First-principles data

Crystal	Symmetry	Functional	E$_g$ (QSGW with vertex corrections) [eV]	E$_g$^dir (QSGW + vertex) [eV]	observed
Li2CaO2	P-3m1	QSGW with the vertex	8.44	8.44	-
LiAlGeSiN4	I-4	QSGW with the vertex	5.64	5.91	-
rhombohedral TlSbO$_3$	R3m	QSGW with the vertex	2.92	3.37	-
monoclinic VK$_2$SbS$_5$	P2$_1$/m	QSGW with the vertex	2.60	2.60	-
rhombohedral GaIn$_2$ScO$_6$	R3	QSGW with the vertex	5.19	5.22	-
KNbSi3O9	P-6c2	QSGW with the vertex	7.44	7.44	-
tetragonal Ga$_2$BaTe$_4$	I422	QSGW with the vertex	1.84	2.25	-
HgIn2Se2S2	F-43m	QSGW with the vertex	0.96	1.15	-
rhombohedral SnBa$_3$Se$_3$S	R3m	QSGW with the vertex	2.24	2.24	-
LiZnN	F-43m	QSGW with the vertex	2.45	2.45	band gap 1.98 eV (photoacoustic spectroscopy), band gap 1.91 eV (at an unstated temperature)
monoclinic SrSO$_4$	P2$_1$/c	QSGW with the vertex	10.74	10.76	-
NaLa(CN<sub>2</sub>)<sub>2</sub>	No. 97	QSGW with the vertex	5.53	5.74	-